First-principles data

Task: estimate the HSE06+D3 result for Sb2O3 [P21/m].
Answer: magnetic moment per atom 0.00 μ_B/atom

Task: estimate the DFT-r2SCAN result for NbMoO5(OH) [Pc].
Answer: high-frequency dielectric constant ε∞ 4.91, wavenumber of the lowest optical phonon at the Γ point 73 cm⁻¹ and wavenumber of the highest vibrational mode at the Brillouin zone center with TO–LO splitting 3594 cm⁻¹

Q: What does DFT-r2SCAN give for KSrTa2O6 [P4/mmm]?
A: The magnetic moment per atom is 0.00 μ_B/atom.

Task: estimate the r2SCAN+rVV10, for the best-conducting or the mean polarisation result for Ga7Al [Pm] (wavelength: 633, thickness: 10).
Answer: energy of the first plasmon for the polarisation of highest conductivity or averaged over polarisations 14.40 eV

Task: estimate the at 0 K, r2SCAN result for orthorhombic bismuth metasilicate [Cmc2_1].
Answer: largest component of the clamped Pockels tensor 10.61 pm/V, maximum clamped electro-optic figure of merit n³r 109.4 pm/V and highest ratio of constant-strain n³r to relative permittivity along the field 2.60 pm/V

Q: What does DFT-r2SCAN give for BaAu [Pnma]?
A: The ρ is 8.29 g/cm³, the energy relative to the most stable decomposition products is -32 meV atom⁻¹, the crystal binding energy relative to isolated atoms is 3.52 eV atom⁻¹ and the electronic DOS g(EF) is 0.64 per eV per atom.

Q: What does DFT-PBEsol give for HfPt5Si [P4/mmm]?
A: The magnetic moment per atom is 0.00 μ_B/atom.

Task: estimate the DFT-HSE06 result for demicheleite-(Cl) (bismuth thiochloride).
Answer: calculated electronic band gap 2.51 eV
Measurements on it find a band gap of 1.89 eV (experimental value quoted from Springer Materials).

Q: What does DFT-r2SCAN give for the (2 1 1) surface of Nb6SnSb [Pm-3]?
A: The γ_surf is 2.01 J m⁻².

Q: What does DFT-r2SCAN give for indium orthoarsenate [I-4]?
A: The hole effective mass in the heaviest direction is 14.19 m0, the energy separation to the next band at the valence band maximum is 0.27 eV, the smallest vertical energy difference between the electron band and the next band near the CB edge is 4.91 eV and the closest approach in energy of the top valence band to the next lower band around the VBM is 0.00 eV.

Task: estimate the r2SCAN, for the best-conducting or the mean polarisation result for LiGeSb [F-43m].
Answer: energy of the first plasmon for the polarisation of highest conductivity or averaged over polarisations 5.05 eV

Task: estimate the DFT-r2SCAN result for SmBiV2O8 [I-4] (remark: without LO-TO splitting).
Answer: highest optical phonon frequency at Γ 839 cm⁻¹